Computed values

At the PBEsol level, InGaSbBi (space group R3m) (2 + 2 superlattice) shows a ρ<sub>calc</sub> of 6.446 g/cm³, an average distance from each atom to its closest neighbor of 2.751 Å, a lattice parameter a of 4.546 Å, a cell length c of 44.49 Å, an average distance from In to its 4 nearest neighbors of 2.836 Å and an average distance from Ga to its 4 nearest neighbors of 2.735 Å.
According to PBEsol, SnGeSi<sub>4</sub> (space group I-4m2) ((1,1) superlattice) has a ρ<sub>calc</sub> of 3.725 g/cm³, an average distance from each atom to its closest neighbor of 2.414 Å, a lattice parameter a of 3.992 Å, a cell length c of 16.99 Å, an average distance from Ge to its 4 nearest neighbors of 2.420 Å and an average distance from Sn to its 4 nearest neighbors of 2.550 Å.
According to PBE, LaCo<sub>2</sub>Ge<sub>2</sub> (space group I4/mmm) has a ρ<sub>calc</sub> of 7.737 g/cm³, an average distance from each atom to its closest neighbor of 2.528 Å, a lattice parameter a of 4.065 Å, a cell length c of 10.44 Å and an average distance from Co to its 4 nearest neighbors of 2.359 Å. In the lab, it shows a = 4.11, c = 10.26 Å (powder X-ray diffraction).
According to PBEsol, ordered Al<sub>0.5</sub>Ga<sub>0.5</sub>As (space group P3m1) ((3,3) superlattice) has a ρ<sub>calc</sub> of 4.489 g/cm³, an average distance from each atom to its closest neighbor of 2.453 Å, a lattice parameter a of 3.999 Å, a cell length c of 19.75 Å, an average distance from Ga to its 4 nearest neighbors of 2.455 Å and an average distance from Al to its 4 nearest neighbors of 2.457 Å.